Simulation summary

Experiment gives Sc (P63/mmc) a = 3.308, c = 5.268 Å (alpha, hcp, 298 K). We ran PBE0 on hcp Sc (space group P63/mmc) and found that its lattice constant a is 3.291 Å and its lattice constant c is 5.337 Å.
Experimentally, CdGe2Na2S6 (Cc) has a volume of 23.99 Å³/atom (296 K, diffraction). We ran revPBE+D3 on CdGe2Na2S6 (space group Cc) and found that its volume is 23 Å³/atom.
Measurements on K2O2 (Cmce) find a volume of 19.10 Å³/atom (diffraction). We ran r2SCAN+rVV10 on K2O2 (potassium peroxide) (space group Cmce) and found that its volume is 18 Å³/atom.
In experiments on PdSn2 (I41/acd), the formation enthalpy is -150 kJ/mol (at 300 K, by direct drop calorimetry). We ran PBE+D3 on PdSn2 (space group I4_1/acd) and found that its formation energy is -0.4 eV/atom.
Experimentally, Bi4Ge3O12 (I-43d) has a = 10.527 Å (eulytite type). When BGO (bismuth germanate) is calculated with rVV10, the lattice constant a is 10.633 Å.
We ran PBE0 on Mn5O12Si3 (space group Ia-3d) (remark: in the listed cell's axes, as a mean over any domains of the calculated C2/c structure) and found that its elastic constant C11 is 237 GPa, its elastic constant C12 is 107 GPa, its elastic constant C13 is 107 GPa, its elastic constant C33 is 237 GPa, its elastic constant C44 is 58.0 GPa and its elastic constant C66 is 58.0 GPa.
When KMgF3 (Pm-3m) is measured, the electronic permittivity is 1.85 (single crystal, infrared reflectivity at room temperature). We ran HSE on perovskite potassium magnesium fluoride and found that its electronic permittivity is 1.98.
When Tb3Fe5O12 (space group Ia-3d) is calculated with rVV10, the formation energy is -2.4 eV/atom.
When NaFeO2 (R-3m) is measured, the saturation moment per atom is 1.25 μB (in a saturating field, pulsed-field magnetization to 25 T). We ran revTPSS on beta-sodium ferrite (remark: in its own antiferromagnetic order) and found that its net magnetic moment is 0.0 μB/atom.
In the lab, Tl3CuNb2Se12 (P21/c) shows a volume of 26.09 Å³/atom (175 K, diffraction). We ran rVV10 on Tl3CuNb2Se12 (space group P21/c) and found that its volume is 28 Å³/atom.
We ran r2SCAN0 on rock-salt manganese(II) oxide (space group Fm-3m) and found that its theoretical least direct gap is 4.93 eV.
Experiment gives HoVO4 (I41/amd) a volume of 12.98 Å³/atom (diffraction). We ran r2SCAN+D4 on HoVO4 (holmium orthovanadate) (space group I4_1/amd) and found that its volume is 13 Å³/atom.
In the lab, ZnSe (F-43m) shows a refractive index of 2.41 (mid-infrared). We ran PBE0 on zinc-blende ZnSe (space group F-43m) (remark: of the electrons alone, at long wavelengths) and found that its refractive index is 2.45 and its birefringence is 0.000.
Experiment gives Hg3S4Tl2 (C2/c) an optical gap of 2.05 eV (at an unstated temperature). When Hg3S4Tl2 (space group C2/c) (cell and ions relaxed in r2SCAN+rVV10) is calculated with G₀W₀@PBE, the theoretical band gap is 2.3 eV.
We ran HSEsol on cubic Laves phase HfZn2 and found that its spin moment of Hf is 0.59 μB.
In experiments on CeO2 (Fm-3m), the formation enthalpy is -1089.4 kJ/mol, or -3.7636 eV/atom (298 K). We ran PET-OMat (a learned potential that was trained on PBE), at its own relaxed structure and not DFT's on ceria (CeO2) and found that its formation energy is -3.5 eV/atom.
Experiment gives BaPd2As2 (I4/mmm) a = 4.486, c = 10.315 Å (high-temperature form, ThCr2Si2 type). We ran vdW-DF2 on ThCr2Si2-type BaPd2As2 (space group I4/mmm) and found that its lattice constant a is 4.716 Å and its lattice constant c is 10.900 Å.
When CInZr2 MAX phase (space group P6_3/mmc) is calculated with optB88-vdW, the isotropic shear modulus is 82.5 GPa, the isotropic Young's modulus is 202 GPa, the isotropic Poisson's ratio is 0.223, the elastic constant C11 is 250 GPa, the elastic constant C12 is 64.4 GPa and the elastic constant C13 is 61.4 GPa.
In experiments on AgAuTe4 (P2/c), the volume is 27.81 Å³/atom (diffraction). When AgAuTe4 (space group P2/c) is calculated with RPBE, the volume is 32 Å³/atom.
Measurements on B3Ca5FO9 (Cm) find a volume of 12.59 Å³/atom (diffraction). We ran HSE06+D3 on B3Ca5FO9 (space group Cm) and found that its volume is 12 Å³/atom.
Experimentally, TiSi2 (Fddd) has a formation enthalpy of -171 kJ/mol (solute-solvent drop calorimetry). We ran vdW-DF-cx on C54 titanium disilicide and found that its formation energy is -0.6 eV/atom.
Experimentally, SrO (Fm-3m) has a formation enthalpy of -592 kJ/mol (298 K, Kubaschewski thermochemical tables). We ran r²SCAN on rock-salt SrO (space group Fm-3m) and found that its formation energy is -3.0 eV/atom.
Measurements on RbF (Fm-3m) find a highest zone-centre phonon of 156 cm⁻¹ (far-infrared reflection). When rock-salt RbF (space group Fm-3m) is calculated with r2SCAN0 (remark: without LO-TO splitting), the highest zone-center phonon frequency is 160 cm-1.
When sphalerite-type copper(I) fluoride is calculated with PET-OMATPES (a learned potential that was trained on r2SCAN), at its own relaxed structure and not DFT's, the formation energy is -0.9 eV/atom.